First-principles data

The (010) surface of RbH2OF (space group Pnma) (8.3 Å film) was studied in HSE06, where its theoretical band gap equals 6.87 eV.
Within r²SCAN, half-Heusler ZrNiBi(110) surface (6.6 Å thick film) is found to have a theoretical band gap of 0.00 eV.
CoAg2Cu(11-20) surface (space group R3m) (5.4 Å thick film) was studied in r²SCAN, where its theoretical band gap equals 0.00 eV.
Li2CaI4 (space group C2/m) was studied in HSE06, where its theoretical band gap equals 5.08 eV.
Within GGA-PBEsol, ordered Ba1.5Sr0.5CaMg (space group Immm) is found to have a theoretical band gap of 0.00 eV.
Within HSE06, the (0001) surface of ZrTi6Ge4 (space group R-3m) (14.0 Å film) is found to have a theoretical band gap of 0.00 eV.
Co2Pt2NiAl5 (space group Amm2) was studied in HSE06, where its theoretical band gap equals 0.00 eV.
ruthenium metal (Ru) was studied in HSE06, where its theoretical band gap equals 0.00 eV. In experiments on it, the band gap is 0 eV (a metal, no gap).